kesterite CZTSe (space group I-4) | HSE06 | computed lowest direct band-gap energy E_dir 0.901 eV [experiment: band gap 1.0 eV (direct)]
orthorhombic Cu3Ir2Ni (space group Pmmm) | LDA | lowest zone-center optical phonon frequency (negative if imaginary) 77.45 cm^-1
monoclinic CdZnMg4O6 (space group C2), ε_[010] = -1%, uniaxial | HSE06 | length of lattice vector a 5.329 Å | cell length b 9.060 Å | length of lattice vector c 5.307 Å | theoretical density 5.119 g/cc | average nearest-neighbor distance ⟨d_NN⟩ 2.076 Å | d_min(Cd–first shell) 2.243 Å
Ta4CrW3N4 (space group I4mm), -1.5% biaxial strain in the (001) plane | HISS | density of states within about 0.4 eV of the Fermi energy 0.207 states/eV per atom | half-trace of the in-plane stress tensor (compression negative) -12.26 GPa
monoclinic ordered Sc0.5In0.5N (space group Cm) | LDA (remark: doubtful) | electron band mass 0.32 m_e
anatase TiO2 (space group I41/amd), -3% biaxial strain in the (001) plane, other dimensions held | GGA-PBEsol | lowest zone-center optical phonon frequency (negative if imaginary) 106.0 cm^-1 | mean high-frequency relative permittivity 6.575 | isotropically averaged refractive index n(λ → ∞) 2.564 | birefringence (n_e − n_o) -0.150 [experiment: unstrained TiO2 (anatase, I41/amd): electronic permittivity 6.25 (single crystal, from square of refractive index), refractive index 2.52 (mean index), size of the birefringence 0.0732 (at 589 nm, 298 K)]
triclinic C7H6N4Se (space group P-1) | r²SCAN+rVV10 | direction-averaged hole mass m_h (harmonic mean) 2.275 m_e
orthorhombic Bi8AuAg (space group C222) | rVV10 (remark: doubtful: it includes the strain energy of another functional's geometry) | formation energy 0.07 eV atom⁻¹
tetragonal ZrSc2Mg (space group P4/mmm) | SevenNet-l3i5 (machine-learned potential) (remark: doubtful: it relaxed to a cell whose proportions differ from the given one's by over 8%) | formation energy -0.01 eV atom⁻¹
tetragonal TaCs2OBr5 (space group I4mm), pressure: 3 GPa | GGA-PBEsol | computed lowest direct band-gap energy E_dir 1.607 eV
HgAl2O4 (space group P-42m) | GGA-PBEsol | computed E_g 1.44 eV
tetragonal AlFe6Ta (space group P4/mmm) | PET-OMat-S (machine-learned potential) | lowest zone-center optical phonon frequency (negative if imaginary) 109.7 cm^-1
C10H6N4O4 (space group Fmmm) | r²SCAN+D3(BJ)-ATM | volume 9.5 Å³/atom [experiment: volume 9.86 Å³/atom (293 K, diffraction)]
trigonal Sn6Au3Pd (space group P3m1) | GGA-PBEsol | length of lattice vector a 4.520 Å | length of lattice vector c 13.08 Å | theoretical density 10.12 g/cc | average nearest-neighbor distance ⟨d_NN⟩ 2.785 Å
trigonal InNi2PdSb (space group P3m1) | r²SCAN | B_0 135 GPa
monoclinic SnPb2SrTe3S (space group Pm), ε_[100] = +1%, uniaxial | LAK | direction-averaged hole mass m_h (harmonic mean) 0.151 m_e